DFT results

cubic copper aluminum tungsten oxide (Cu3Al2W2O12) (Pn-3), (100) slab; r2SCAN+U (remark: may be polar); E_surf: 1.53 J/m2
SrPbTi2O6 (I4mm); r²SCAN; formation energy per atom: -3.00 eV/atom
monoclinic barium lead oxide (BaPbO2) (P21/c); HSE06; calculated electronic band gap: 3.40 eV
NaLiZnSnS4 (I-4); r2SCAN+rVV10; G: 13 GPa; Young's modulus: 35 GPa
Lu2HfO5 (Pnma); r²SCAN; formation energy per atom: -3.79 eV/atom
trigonal TlSi18As6 (P-31m); r²SCAN; surface energy weighted by Wulff facet area fractions: 0.25 J/m2; Wulff area fraction of the main facet family: 79 %; ECS flatness: 7.06; crystal elongation from the Wulff construction: 1; equilibrium crystal shape (ECS) sphericity Ψ: 0.51; formation energy E_f of 5 nm NPs: 0.068 eV/atom
trigonal zirconium cadmium lead boride (Zr5Cd4PbB8) (P-3m1); r²SCAN (remark: with most of the surface rearranged); surface energy weighted by Wulff facet area fractions: 0.58 J/m2; Wulff area fraction of the main facet family: 79 %; crystal elongation from the Wulff construction: 1
trigonal scandium iridium oxide (ScIr2O6) (P-31m); r²SCAN; V/N: 11.3 Å^3/atom
LaZr2Pt (P42/nbc); r²SCAN (remark: the magnetic order is undecided); magnetization M: 0.00 Bohr magnetons per atom
Ni24OsSi7 (Pm-3m), (100) surface; GGA-PBEsol; E_surf: 2.64 J/m2
orthorhombic tantalum osmium silicide (Ta3OsSi3) (Cmcm); r²SCAN; formation energy per atom: -0.49 eV/atom
cubic lithium cadmium telluride (Li6CdTe4) (Fd-3m); r2SCAN+rVV10; calculated electronic band gap: 0.00 eV
trigonal Sc-Pt-In compound Sc3PtIn2 (0001) surface (P-3m1); r²SCAN; E_surf: 1.02 J/m2
rhombohedral Sr2NF (10-14) surface (R-3m); band alignment in G0W0 (on r2SCAN's bands) (remark: about 0.6 eV more on a face of like energy); G₀W₀ ionisation potential (IP): 3.54 eV; E_vac − E_CBM (G0W0, most stable face): 0.58 eV
Tm3Al5O12 garnet; r²SCAN; formation energy per atom: -3.63 eV/atom
hexagonal hafnium niobium silicide (Hf3Nb2Si3) (P63/mcm), (10-10) slab; r²SCAN; E_surf: 2.44 J/m2
tetragonal Zn2GeTe4 (I-4); r2SCAN+rVV10; magnetization M: 0.00 Bohr magnetons per atom
Sc2Cr3O12 (Pbcn); r2SCAN+rVV10; formation energy per atom: -2.43 eV/atom
monoclinic lanthanum aluminum iridium oxide (La2AlIrO6) (P21/c), (111) slab; r²SCAN (remark: may be polar); E_surf: 1.71 J/m2
triclinic Sr16Bi7PdPtSc7O48 (P-1); r²SCAN; V/N: 13.6 Å^3/atom
γ-TiCu (P4/nmm); r²SCAN; V/N: 14.1 Å^3/atom [observed: volume 14.22 Å³/atom (diffraction)]
monoclinic Cu16Hg8Si7PoTe32 (Cm); HSEsol; V/N: 27.9 Å^3/atom
Hf2Pt2Cu2InAl (P-4m2), (113) surface; r²SCAN; E_surf: 1.81 J/m2
orthorhombic bismuth gallium selenide (BiGaSe3) (Ama2), (010) slab; r2SCAN+rVV10; E_surf: 0.11 J/m2
cubic hafnium rhenium nitride (Hf3Re3N) (Fd-3m); r²SCAN; incompressibility: 247 GPa
orthorhombic Ni-Rh compound NiRh3 (Pmmn); r²SCAN; ρ: 11.57 g/cm^3; energy relative to competing phases: 43 meV/atom; atomisation energy per atom: 5.20 eV/atom; D(E_F): 1.32 per eV per atom
hexagonal iron molybdenum nitride (Fe2MoN3) (P63/mmc); r²SCAN; magnetization M: 0.00 Bohr magnetons per atom
tetragonal calcium iron silicide (CaFe2Si2) (I4/mmm), (105) slab; r²SCAN; work function: 3.35 eV
ScHf4C4N (I4/mmm); r²SCAN; G: 191 GPa; Young's modulus: 452 GPa
tetragonal Pt-Zn-Al compound Pt4Zn11Al (P-42m); r²SCAN; V/N: 14.0 Å^3/atom
CaSnO3 (R-3), (01-12) surface; r²SCAN; E_surf: 1.14 J/m2
Pt3Si (P4/nmm); GGA-PBEsol; ρ: 16.75 g/cm^3; energy relative to competing phases: 7 meV/atom; D(E_F): 0.38 per eV per atom [observed: Pt3Si (phase not stated): density 17.549 g/cm³ (X-ray)]